Compound	Symmetry	Case	Functional	Remark	Result	measured
PbSn	P-6m2	-	PET-OMat-S (machine-learned potential)	-	volume 40.1 Å³/atom	-
Sc<sub>2</sub>Pd<sub>2</sub>PBiO<sub>2</sub>	P4mm, #99	-	DFT-PBEsol	-	bulk modulus 76 GPa	-
copper germanium telluride	Imm2, #44	-1.5% uniaxial strain along [001]	DFT (r2SCAN)	-	density of states within about 0.2 eV of the Fermi level 0.162 states/eV per atom; energy relative to the unstrained cell 0.789 meV/atom; uniaxial stress, positive in tension -0.589 GPa	-
GaAlAsSb	Pmm2, #25	-1.6% biaxial strain in the (001) plane	DFT (r2SCAN)	-	energy relative to the unstrained cell 4.372 meV/atom; mean in-plane stress, positive in tension -1.737 GPa	-
La<sub>4</sub>Pt<sub>4</sub>MgCd	C2/m, #12	-	DFT (LDA)	-	density of states within about 0.4 eV of the Fermi level 0.717 states/eV per atom	-
tetradymite-type Bi2Te2Se	R-3m	-1.5% uniaxial strain along [1-100]	rVV10	without LO-TO splitting	highest zone-center phonon 143 cm-1	unstrained Bi2Te2Se (ordered tetradymite, quintuple layers Te-Bi-Se-Bi-Te, R-3m): highest zone-centre phonon 154.6 cm⁻¹ (single crystal, 10 K, Raman scattering)
BaRuN	P4<sub>2</sub>/mmc, #131	-	optB86b-vdW	-	density of states within about 0.2 eV of the Fermi level 0.487 states/eV per atom	-
InAl<sub>5</sub>As<sub>3</sub>Sb<sub>3</sub>	P3m1, #156	-	DFT (r2SCAN)	-	lowest optical phonon at the zone centre (negative if imaginary) 34.70 cm⁻¹	-
ZrScRh<sub>10</sub>	C2/m, #12	-	LAK	-	density of states within about 0.4 eV of the Fermi level 1.039 states/eV per atom	-
TiSi<sub>3</sub>C<sub>4</sub>	Pmm2, #25	+1% biaxial strain in the (001) plane	r2SCAN+D3(BJ)-ATM	-	static dielectric constant 13.8	-
TaPd<sub>6</sub>Al	P4/mmm, #123	-	DFT (r2SCAN)	-	density 11.83 g/cm³; mean distance to the nearest neighbour 2.750 Å; lattice constant a 3.905 Å; lattice constant c 7.787 Å; mean distance from the Pd site to its 12 nearest neighbours 2.759 Å	-
CaLa<sub>2</sub>Zn	P4/mmm, #123	-	MS-PBEl	-	volume 33.9 Å³/atom	-
AuInTe<sub>4</sub>	C2/m, #12	+3% biaxial strain in the (001) plane	hybrid DFT (HSE06)	-	calculated band gap 0.00 eV	-
rhodium aluminide	P4/mmm, #123	on the lattice of AgAl	DFT (LDA)	-	resistivity times mean free path, ρλ (in the basal plane) 10.20 10⁻¹⁶ Ω m²; resistivity times mean free path, ρλ (along c) 6.548 10⁻¹⁶ Ω m²	-
silver hexafluorotitanate	P-31m, #162	-	AM05	doubtful: the cell is unstable against strain in DFT	shear modulus (Hill average) 5.20 GPa; Young's modulus (Hill average) 15.18 GPa; elastic constant C11 72.56 GPa; elastic constant C12 53.15 GPa; elastic constant C13 57.15 GPa; elastic constant C33 78.89 GPa	-
Sc<sub>3</sub>Os<sub>3</sub>Ge<sub>2</sub>Si	P-62m, #189	-	DFT-PBEsol	-	formation energy -0.81 eV/atom	-
Co<sub>3</sub>PtSi<sub>4</sub>	R3, #146	-	DFT (r2SCAN)	-	resistivity from phonons at 300 K (in the basal plane) 46.15 μΩ cm; resistivity from phonons at 300 K (along c) 42.18 μΩ cm; electron-phonon coupling constant λ 0.397; electrons' mean free path at 300 K 4.134 nm	-
YRuP	P-62m	-	PET-OMat-S (machine-learned potential)	-	volume 17.0 Å³/atom	-
CdTlGaSe2Te2	C2	-	DFT (r2SCAN)	doubtful	static dielectric constant 13.7	-
Mo3S4SeTe	Cm	-	rev-vdW-DF2	doubtful: it includes the strain energy of another functional's geometry	formation energy -0.84 eV/atom	-
SrMgCu<sub>2</sub>Zn<sub>2</sub>	P-3m1, #164	-	PET-OMAD-S (machine-learned potential)	without LO-TO splitting	highest zone-center phonon 251 cm-1	-
Hf<sub>3</sub>ZrO<sub>8</sub>	P2/m, #10	-	DFT (r2SCAN)	-	volume 12.6 Å³/atom	-
MgO	Fm-3m	+2.25% uniaxial strain along [111]	DFT (r2SCAN)	-	energy relative to the unstrained cell 5.053 meV/atom; uniaxial stress, positive in tension 8.146 GPa	-
Sc<sub>4</sub>Se<sub>5</sub>S	Fdd2, #43	-	PET-MAD-S 1.6 (machine-learned potential)	-	shear modulus (Hill average) 36.94 GPa; Young's modulus (Hill average) 89.06 GPa; highest zone-centre vibration of the computed cell 309.1 cm⁻¹; energy of mixing from Sc2S3 and Sc2Se3 in the Fddd structure 3.089 meV/atom; Poisson's ratio (Hill average) 0.205; longitudinal speed of sound in a polycrystal 4.841 km/s	-
2H-copper aluminum oxide	-	-	GW (G0W0@PBE)	-	calculated band gap 3.19 eV	-
CuBiSe<sub>2</sub>	R3m, #160	-	mBEEF	-	volume 29.3 Å³/atom	-
NbMo<sub>3</sub>	Immm, #71	-	hybrid DFT (HSE06)	-	calculated band gap 0.00 eV	-
ScAuSn	P6<sub>3</sub>mc, #186	-	WC	-	calculated band gap 0.00 eV	-
BaMgTeSe	Pm, #6	-	DSH	-	calculated band gap 2.81 eV	-
SrIrCoB<sub>2</sub>	I-4m2, #119	-	HSE12s	without LO-TO splitting	highest zone-center phonon 703 cm-1	-
chalcopyrite lithium gallium selenide	-	-	HISS+SOC	-	elastic constant C33 61.02 GPa; elastic constant C44 31.85 GPa; highest zone-centre vibration of the computed cell 345.0 cm⁻¹; Poisson's ratio (Hill average) 0.287; longitudinal speed of sound in a polycrystal 4.078 km/s; transverse speed of sound in a polycrystal 2.229 km/s	-
w-boron nitride	P6<sub>3</sub>mc, #186	-	non-SCC DFTB (tight binding)	-	calculated band gap 8.85 eV	BN (hexagonal, P63/mmc): band gap 6.0 eV (direct)